DFT results

Q: What does r2SCAN shifted to the HSE06 gap give for LiCu2SbS4 [I-42m]?
A: The ordinary refractive index at 589 nm is 2.87 and the refractive index n_c at 589 nm is 3.66.

Q: What does r2SCAN shifted to the HSE06 gap give for K9Y3Si12O32F2 [P-1]?
A: The index of refraction at 27° to the b-axis for a wavelength of 589 nm is 1.56, the refractive index at 589 nm at 24° to the c axis is 1.56 and the 589 nm refractive index along an indicatrix axis inclined at 23° to a is 1.57.

Q: What does r2SCAN+U+rVV10 shifted to the HSE06 gap give for CsTl2VCl6 [R-3]?
A: The ordinary refractive index at 589 nm is 1.87 and the refractive index n_c at 589 nm is 1.89.

Q: What does r2SCAN+rVV10 shifted to the HSE06 gap give for C10H10N2O3 [P-1]?
A: The index of refraction at 24° to the b-axis for a wavelength of 589 nm is 1.55, the refractive index at 589 nm at 38° to the c axis is 2.14 and the 589 nm refractive index along an indicatrix axis inclined at 44° to a is 2.24.

Q: What does r2SCAN+rVV10 shifted to the HSE06 gap give for ordered CdSe0.5S0.5 [P3m1]?
A: The ordinary refractive index at 589 nm is 2.57 and the refractive index n_c at 589 nm is 2.67.
In experiments on CdSe0.5S0.5 (alloy, P63mc), the refractive index is 2.35 (film, transmission).

Task: estimate the r2SCAN+rVV10 shifted to the HSE06 gap result for Cs3Ta2AsS11 [P21/c].
Answer: real part of the refractive index for E ∥ b at 589 nm 2.34, refractive index at 589 nm at 21° to the c axis 2.41 and 589 nm refractive index along an indicatrix axis inclined at 48° to a 2.63

Task: estimate the r2SCAN+U+rVV10 shifted to the HSE06 gap result for InTiVBr6 [C2].
Answer: refractive index at 589 nm at 30° to the c axis 2.44, real part of the refractive index for E ∥ b at 589 nm 2.45 and 589 nm refractive index along an indicatrix axis inclined at 30° to a 2.52

Q: What does r2SCAN shifted to the HSE06 gap give for KNaSeO4 [I-4]?
A: The ordinary refractive index at 589 nm is 1.49 and the refractive index n_c at 589 nm is 1.48.

Task: estimate the r2SCAN+rVV10 shifted to the HSE06 gap result for C2H6N2O [P21/c].
Answer: refractive index at 589 nm at 9° to the c axis 1.52, real part of the refractive index for E ∥ b at 589 nm 1.67 and refractive index at 589 nm nearly parallel to a* 1.68

Q: What does r2SCAN shifted to the HSE06 gap give for KCuFeS2 [I-4m2]?
A: The ordinary refractive index at 589 nm is 2.47 and the refractive index n_c at 589 nm is 2.26.

Q: What does r2SCAN+rVV10 shifted to the HSE06 gap give for iridium(III) iodide (IrI3) [C2/m]?
A: The refractive index approximately perpendicular to (001) at a wavelength of 589 nm is 2.81, the 589 nm refractive index along an indicatrix axis inclined at 4° to a is 3.10 and the real part of the refractive index for E ∥ b at 589 nm is 3.10.

Task: estimate the r2SCAN+rVV10 shifted to the HSE06 gap result for Cs2Co2PtSe4 [Fmmm].
Answer: RI at 589 nm (along a) 3.23, real part of the refractive index for E ∥ b at 589 nm 3.07 and refractive index n_c at 589 nm 2.65

Task: estimate the r2SCAN+rVV10 shifted to the HSE06 gap result for trifluorophenylboronic acid (C6H4BF3O2) [P-1].
Answer: 589 nm refractive index along an indicatrix axis inclined at 42° to a 1.46, index of refraction at 34° to the b-axis for a wavelength of 589 nm 1.82 and refractive index at 589 nm at 26° to the c axis 1.88

Q: What does r2SCAN+rVV10 shifted to the HSE06 gap give for Rb2CdUSe4 [P2/m]?
A: The refractive index approximately perpendicular to (001) at a wavelength of 589 nm is 2.22, the 589 nm refractive index along an indicatrix axis inclined at 10° to a is 2.36 and the real part of the refractive index for E ∥ b at 589 nm is 2.47.

Q: What does r2SCAN+U shifted to the HSE06 gap give for MgZnCoF6 [P-31c]?
A: The ordinary refractive index at 589 nm is 1.51 and the refractive index n_c at 589 nm is 1.48.

Task: estimate the r2SCAN shifted to the HSE06 gap result for Na2In2B2P4O16(OH)2 [P21/c].
Answer: real part of the refractive index for E ∥ b at 589 nm 1.60, 589 nm refractive index along an indicatrix axis inclined at 20° to a 1.61 and refractive index at 589 nm at 51° to the c axis 1.62

Q: What does r2SCAN shifted to the HSE06 gap give for Sr2Pb [Pnma]?
A: The RI at 589 nm (along a) is 3.26, the real part of the refractive index for E ∥ b at 589 nm is 3.34 and the refractive index n_c at 589 nm is 3.22.

Q: What does r2SCAN shifted to the HSE06 gap give for ZrTi2O6 [Cm]?
A: The refractive index n_c at 589 nm is 2.22, the real part of the refractive index for E ∥ b at 589 nm is 2.28 and the refractive index n at 589 nm for polarisation normal to (100) is 2.30.

Task: estimate the r2SCAN shifted to the HSE06 gap result for Mg2RhH5 [P4/nmm].
Answer: ordinary refractive index at 589 nm 2.65 and refractive index n_c at 589 nm 3.23

Q: What does r2SCAN shifted to the HSE06 gap give for Na3NpO4(O2) [P21/c]?
A: The refractive index at 589 nm at 6° to the c axis is 1.93, the real part of the refractive index for E ∥ b at 589 nm is 1.94 and the refractive index at 589 nm nearly parallel to a* is 2.00.

Task: estimate the r2SCAN shifted to the HSE06 gap result for BaAmF5 [C2/c].
Answer: refractive index at 589 nm at 34° to the c axis 1.56, real part of the refractive index for E ∥ b at 589 nm 1.58 and 589 nm refractive index along an indicatrix axis inclined at 37° to a 1.58

Task: estimate the r2SCAN+U+rVV10 shifted to the HSE06 gap result for MnSn2F6 [P-3m1].
Answer: ordinary refractive index at 589 nm 1.88 and refractive index n_c at 589 nm 1.75

Q: What does r2SCAN shifted to the HSE06 gap give for Na2HI [P4/nmm]?
A: The ordinary refractive index at 589 nm is 1.84 and the refractive index n_c at 589 nm is 1.85.

Q: What does r2SCAN+rVV10 shifted to the HSE06 gap give for C16H24CoKO10 [R3]?
A: The ordinary refractive index at 589 nm is 1.66 and the refractive index n_c at 589 nm is 1.64.

Q: What does r2SCAN shifted to the HSE06 gap give for SrMgAsF [P4/nmm]?
A: The ordinary refractive index at 589 nm is 2.71 and the refractive index n_c at 589 nm is 2.54.

Task: estimate the r2SCAN+U shifted to the HSE06 gap result for MgNiFe4O8 [R3m].
Answer: ordinary refractive index at 589 nm 2.23 and refractive index n_c at 589 nm 2.16

Task: estimate the r2SCAN+U shifted to the HSE06 gap result for Co3O2(BO3) [Pbam].
Answer: RI at 589 nm (along a) 2.32, real part of the refractive index for E ∥ b at 589 nm 2.17 and refractive index n_c at 589 nm 2.33

Task: estimate the r2SCAN+U shifted to the HSE06 gap result for Ra3CaU2O9 [P-3m1].
Answer: ordinary refractive index at 589 nm 2.03 and refractive index n_c at 589 nm 2.04

Q: What does r2SCAN shifted to the HSE06 gap give for ordered RbK0.5Na0.5O [Ibam]?
A: The RI at 589 nm (along a) is 1.81, the real part of the refractive index for E ∥ b at 589 nm is 1.79 and the refractive index n_c at 589 nm is 1.77.

Q: What does r2SCAN shifted to the HSE06 gap give for Rb2ZrCl2F4 [C2/m]?
A: The refractive index at 589 nm at 24° to the c axis is 1.54, the real part of the refractive index for E ∥ b at 589 nm is 1.56 and the 589 nm refractive index along an indicatrix axis inclined at 20° to a is 1.63.

Q: What does r2SCAN shifted to the HSE06 gap give for CeAgVO5 [C2/c]?
A: The refractive index n at 589 nm for polarisation normal to (100) is 2.08, the real part of the refractive index for E ∥ b at 589 nm is 2.15 and the refractive index n_c at 589 nm is 2.25.

Q: What does r2SCAN+rVV10 shifted to the HSE06 gap give for C30H12F6N2O2S4 [P-1]?
A: The refractive index at 589 nm at 51° to the c axis is 1.75, the index of refraction at 49° to the b-axis for a wavelength of 589 nm is 2.21 and the 589 nm refractive index along an indicatrix axis inclined at 38° to a is 6.46.